Fe3Ni (P4/mmm, no. 123) | DFT-r2SCAN | interband ε2 (3 eV) 14 | interband ε2 (5 eV) 5.9
B5InIr6 (C2/m, no. 12) | DFT-r2SCAN | resistivity times mean free path along worst axis 21.5 ×10⁻¹⁶ Ω m²
Ag4Ga3GeSr2 (P-4m2, no. 115) | DFT-r2SCAN | unscreened plasma energy of free electrons 4.88 eV | least unscreened plasma energy over polarisations 2.64 eV | lowest plasmon 11.47 eV | plasmonic quality −ε1/ε2 at 633 nm 1.1 | sunlight absorbed by an opaque piece 28 % | daylight through a 10 nm film 35 %
CaO12S3Sn (R3c, no. 161) | DFT-r2SCAN | nearest neighbours (S–O) 1.44 Å | nearest neighbours (Sn–O) 2.04 Å | nearest neighbours (Ca–O) 2.30 Å
AuNb2Sn (I4/mmm, no. 139) | DFT-r2SCAN | bulk modulus 172 GPa
VMoP2 (P-3m1) | DFT-r2SCAN | mean Bader charge (V) 1.17 e | mean Bader charge (Mo) 0.86 e | mean Bader charge (P) -1.02 e
CuPdRbSe5 (P2_1/m, no. 11) | DFT-r2SCAN | electrons per atom (filled shells, Rb 4p) 6.0 | band centre from the valence band top (filled shells, Rb 4p) -10.78 eV | electrons per atom (filled shells, Cu 3d) 9.7 | band centre from the valence band top (filled shells, Cu 3d) -2.06 eV | electrons per atom (filled shells, Pd 4d) 9.1 | band centre from the valence band top (filled shells, Pd 4d) -2.43 eV
GaBi2 (P6/mmm) | r²SCAN+rVV10 | absorption of a small sphere in water (400 to 700 nm) 11 μm²/μm³ | absorption of a small sphere in water (700 to 1350 nm) 2.3 μm²/μm³
Ag2CaMg4 (P4_2/mnm, no. 136) | DFT-r2SCAN | mean Bader charge (Ca) 1.40 e | mean Bader charge (Mg) 1.18 e | mean Bader charge (Ag) -3.06 e
Bi2Ga2In (P4/mbm, no. 127) | r²SCAN+rVV10 | bulk modulus 46 GPa
C3Sc6Se2 (C2/m, no. 12) | DFT-r2SCAN | states at the Fermi level 0.36 per eV per atom
Al2GeO4 (Ama2, no. 40) | DFT-r2SCAN | distance to the next valence band 0.16 eV
Se6TaTl5 (C2/m, no. 12) | r²SCAN+rVV10 | mean Bader basin volume (Tl) 27.8 Å³ | mean Bader basin volume (Ta) 13.9 Å³ | mean Bader basin volume (Se) 29.5 Å³
PdAg6Au5 (Immm) | DFT-r2SCAN | reflectance (450 nm) 48 % | reflectance (550 nm) 68 % | reflectance (633 nm) 78 % | reflectance (650 nm) 80 %
MgRh4Zn2Zr (P4/mmm, no. 123) | DFT-r2SCAN | volume 14.6 Å³/atom
CuS2Sc (P3m1, no. 156) | DFT-HSE06 | theoretical band gap 1.89 eV; vs expt.: band gap = 2.05 eV (powder, diffuse reflection spectroscopy)
CeEr2N4Y (P2/m, no. 10) | DFT-r2SCAN | formation energy -1.93 eV/atom
Cu2GePdS4 (I-42m, no. 121) | DFT-r2SCAN | mean Bader charge (Cu) 0.60 e | mean Bader charge (Pd) 0.32 e | mean Bader charge (Ge) 1.33 e | mean Bader charge (S) -0.71 e
Br6LiPb2 (Pnnm, no. 58) | r²SCAN+rVV10 | resistivity times mean free path along worst axis 90.2 ×10⁻¹⁶ Ω m²
BiCu6S6 (Cm, no. 8) | DFT-r2SCAN | states at Fermi level with spin-orbit coupling 0.60 per eV per atom
LaPd2Sb2Sr (P-3m1, no. 164) | r²SCAN+rVV10 | bulk modulus 73 GPa
Ag2Al10Sr (Fmmm, no. 69) | DFT-r2SCAN | interband ε2 (0.5 eV) 167 | interband ε2 (0.75 eV) 103 | interband ε2 (1 eV) 73 | interband ε2 (1.25 eV) 47 | interband ε2 (1.5 eV) 38 | interband ε2 (2 eV) 28
F7GeTa (P2_1, no. 4) | r²SCAN+rVV10 | hole mass (at 25° from [10−1]) 3.2 m_e | hole mass (along b) 6.7 m_e | hole mass (at 8° from [101]) 7.2 m_e
AgCd3Ga2Y3 (P-62m, no. 189) | DFT-r2SCAN | mean Bader charge (Y) 1.61 e | mean Bader charge (Ag) -0.89 e | mean Bader charge (Cd) -0.42 e | mean Bader charge (Ga) -1.34 e